First-principles data

* hexagonal SrMnO<sub>3</sub> (strontium manganese oxide) (P6<sub>3</sub>/mmc), in the BaMnO<sub>3</sub> lattice: PET-OMat-S (machine-learned potential) lowest optical phonon at the zone centre (negative if imaginary) -117.2 cm⁻¹
* monoclinic CuF<sub>2</sub>: SCAN (remark: not the ground state) magnetic moment 0.33 μB/atom
* tetragonal Bi<sub>2</sub>FeAlO<sub>6</sub> (bismuth iron aluminum oxide) (P4/mmm): MACE-MPA-0 (machine-learned potential) volume 11.6 Å³/atom
* tetragonal Ba<sub>3</sub>SnTi<sub>2</sub>O<sub>9</sub> (barium tin titanium oxide) (P4/mmm), +1% (100) biaxial strain, out-of-plane dimension fixed: PBE energy relative to the unstrained cell 2.990 meV/atom, mean in-plane stress, positive in tension 3.422 GPa
* orthorhombic ordered Si<sub>0.5</sub>Ge<sub>0.5</sub> (Pmma), under biaxial strain of -2% in the (010) plane: rSCAN (remark: without LO-TO splitting) highest zone-center phonon 513 cm-1 [experiment: Si0.5Ge0.5 (diamond-type random alloy, Fd-3m): highest zone-centre phonon 490 cm⁻¹ (film, 300 K, Raman scattering)]
* orthorhombic HfSnO<sub>4</sub> (hafnium tin oxide) (Cmmm), +1.2% axial strain in the [100] direction: GW (G0W0@PBEsol) computed smallest direct gap 3.885 eV
* hexagonal close-packed Mg, pressure: 1.5 GPa: RPBE density of states within about 0.2 eV of the Fermi level 0.425 states/eV per atom, Drude plasma energy (mean over directions) 7.577 eV, Drude plasma energy (in the basal plane) 7.399 eV, Drude plasma energy (along c) 7.922 eV, resistivity times mean free path, ρλ (mean over directions) 9.777 10⁻¹⁶ Ω m², resistivity times mean free path, ρλ (in the basal plane) 10.09 10⁻¹⁶ Ω m²
* MoWCo4 (F-43m): PET-OMat-S (machine-learned potential) shear modulus (Hill average) 123.6 GPa, Young's modulus (Hill average) 311.1 GPa, elastic constant C11 374.2 GPa, elastic constant C12 134.6 GPa, elastic constant C44 126.2 GPa, Poisson's ratio (Hill average) 0.258
* trigonal TaNbC (tantalum niobium carbide) (P3m1), under biaxial strain of +1.5% in the (10-10) plane: PET-OMat-S (machine-learned potential) volume 14.4 Å³/atom
* In3GaAl2Sb6 (Cm), +0.8% biaxial strain in the (100) plane: LDA computed band gap 0.00 eV
* tetragonal YPaO<sub>4</sub> (yttrium protactinium oxide) (I4<sub>1</sub>/amd), +4.5% (001) biaxial strain, out-of-plane dimension fixed: r2SCAN mean electronic relative permittivity 5.067, long-wavelength refractive index (mean over directions) 2.251, birefringence (extraordinary less ordinary index) 0.013
* GeZrO3 (Pnma): HSE06@PBE computed smallest direct gap 3.490 eV
* Mo<sub>2</sub>GaC MAX phase, under biaxial strain of -0.75% in the (0001) plane: PET-OMat-S (machine-learned potential) volume 13.3 Å³/atom
* post-perovskite CaPtO<sub>3</sub>, pressure: 4 GPa: PBE computed smallest direct gap 1.336 eV
* ilmenite-type MnNiO<sub>3</sub>, under biaxial strain of +1.6% in the (0001) plane: r2SCAN largest spin moment on one atom 2.766 μB [experiment: unstrained MnNiO3 (R-3): ordered moment 2.2 μB (for Mn, neutron diffraction)]
* monoclinic ordered Sn<sub>1.5</sub>Ge<sub>0.5</sub>SiN<sub>4</sub> (Pm), under biaxial strain of -1.5% in the (001) plane: MACE-MPA-0 (machine-learned potential) energy relative to the unstrained cell 3.903 meV/atom, mean in-plane stress, positive in tension -2.877 GPa
* chair graphane (CH), shear strain of +1.5% between the [11-20] and [1-100] directions: PBE+D3(BJ) computed smallest direct gap 3.682 eV
* monoclinic intermetallic PtCu<sub>5</sub> (P2/m): LDA (VWN) density of states within about 0.2 eV of the Fermi level 0.320 states/eV per atom
* monoclinic HfSe<sub>2</sub> (hafnium selenide) (P2<sub>1</sub>/c): SevenNet-0 (machine-learned potential) shear modulus (Hill average) 26.28 GPa, Young's modulus (Hill average) 68.51 GPa
* hexagonal intermetallic Cu<sub>3</sub>Sn (P6<sub>3</sub>/mmc), +3% strain along the [1-100] axis, no transverse cell relaxation: r2SCAN mean distance to the nearest neighbour 2.624 Å, shortest distance from Sn to its first shell of neighbours 2.740 Å, longest distance from Sn to its first shell of neighbours 2.833 Å
* HfSn2O6 (I4/mmm): PBEsol bulk modulus 228 GPa
* cubic VC (vanadium carbide) (Fm-3m), in the TaC lattice: vdW-DF-cx elastic constant C44 138.8 GPa, largest spin moment on one atom 0.000 μB, Poisson's ratio (Hill average) 0.122, longitudinal speed of sound in a polycrystal 7.235 km/s, transverse speed of sound in a polycrystal 4.746 km/s, elastic Debye temperature 694.9 K [experiment: unstrained VC (cubic, Fm-3m): Poisson's ratio 0.22]
* TiSnS4 (I-4), -1.5% uniaxial strain along [001]: LDA volume 23.6 Å³/atom
* In3Al2P5 (Imm2): PBEsol lattice constant a 4.034 Å, lattice constant b 20.16 Å, lattice constant c 5.702 Å, density 3.963 g/cm³, mean distance to the nearest neighbour 2.418 Å
* 27R-SiC (R3m), -0.8% axial strain in the [11-20] direction: Vashishta (force field) energy relative to the unstrained cell 0.692 meV/atom, uniaxial stress, positive in tension -2.706 GPa
* orthorhombic CoPdSbAs (Pmm2): r2SCAN (remark: doubtful: two programs disagree under PBEsol) density of states within about 0.2 eV of the Fermi level 0.563 states/eV per atom
* cubic In<sub>4</sub>CN<sub>3</sub> (Pm-3m): PBEsol bulk modulus 168 GPa
* monoclinic InAl<sub>2</sub>Sb<sub>3</sub> (indium aluminum antimonide) (Cm), ordering with Cm symmetry, 44% of pairs unlike: MACE-MPA-0 (machine-learned potential) formation energy -0.14 eV/atom
* rhombohedral ZrMoCSi (R3m): r2SCAN volume 14.5 Å³/atom
* tetragonal YBi<sub>2</sub>O<sub>4</sub>Cl (P4/mmm), under biaxial strain of +1.5% in the (110) plane: PBE0@PBE computed band gap 3.07 eV [experiment: unstrained YBi2O4Cl (P4/mmm): band gap 2.5 eV (powder, diffuse reflectance)]
* hexagonal ordered In<sub>0.25</sub>Ga<sub>0.25</sub>Al<sub>0.5</sub>N (P-6m2), pressure: 6 GPa: PET-OMAD-S+D3(BJ) (machine-learned potential) volume 11.0 Å³/atom
* trigonal PtNiTe<sub>2</sub> (platinum nickel telluride) (P-3m1), +0.75% axial strain in the [1-100] direction: PBEsol density of states within about 0.2 eV of the Fermi level 0.648 states/eV per atom